In experiments on CsDyTe3Zn (Cmcm), a = 4.384, b = 16.709, c = 11.619 Å (153 K, diffraction, on the paper's own axes). CsDyTe3Zn in Cmcm, #63 was studied in revTPSS, where its unit-cell edge length a equals 4.374 angstrom, its b lattice parameter equals 17.208 angstrom and its c-axis lattice parameter equals 11.569 angstrom.
YCl3 in C2/m was studied in optB86b-vdW, where its calculated bandgap equals 4.48 eV.
GdS3Sc in Pnma, #62 was studied in PBE0, where its spin moment at the Gd site equals 6.99 Bohr magnetons.
In the lab, ZnS (F-43m) shows a C44 of 44.83 GPa (zinc blende). zinc-blende ZnS in F-43m, #216 was studied in LDA, where its C33 equals 117 GPa, its C44 equals 52.1 GPa and its C66 equals 52.1 GPa.
When NaClO3 (P213) is measured, the formation enthalpy is -365.8 kJ/mol (cubic). Within rev-vdW-DF2, cubic sodium chlorate is found to have an enthalpy of formation of -0.76 eV/atom.
In experiments on Ni2Si (Pnma), a = 4.99, b = 3.72, c = 7.06 Å (diffraction, on the paper's own axes). δ-dinickel silicide was studied in vdW-DF-cx, where its unit-cell edge length a equals 4.946 angstrom, its b lattice parameter equals 3.711 angstrom and its c-axis lattice parameter equals 7.017 angstrom.
Within optB88-vdW, Reuss's bound, as under hydrostatic pressure, AlBO4Pb in Pnma, #62 is found to have a K0 of 75 GPa.
In experiments on CsH (Fm-3m), the band gap is 4.4 eV (at zero pressure). rock-salt cesium hydride was studied in vdW-DF3-opt2, where its calculated bandgap equals 2.12 eV.
In the lab, RuO2 (P42/mnm) shows a band gap of 0 eV (rutile, metallic, no gap). Within r²SCANh, rutile ruthenium dioxide is found to have a calculated bandgap of 0.31 eV.
Ag2KS3Sb in P-1, #2 was studied in BEEF-vdW, where its unit-cell edge length a equals 6.921 angstrom, its b lattice parameter equals 9.727 angstrom, its c-axis lattice parameter equals 11.110 angstrom, its α equals 91.05 deg, its lattice parameter β equals 92.66 deg and its angle between the a and b axes equals 90.31 deg.
Experiment gives CsO6Os2 (Fd-3m) a = 10.149 Å (β-pyrochlore). Within HSEsol, CsO6Os2 in Fd-3m, #227 is found to have a unit-cell edge length a of 10.070 angstrom.
Measurements on GaN (P63mc) find a bulk modulus of 188 GPa (hexagonal). Within r²SCAN+rVV10, wurtzite gallium nitride in P6_3mc, #186 is found to have a K0 of 201 GPa.